DFT results

tetragonal AlPO4 (space group P-4m2, #115) by r²SCAN => volume 10.4 Å³/atom [observed: AlPO4 (P3221): volume 12.88 Å³/atom (298 K, diffraction)]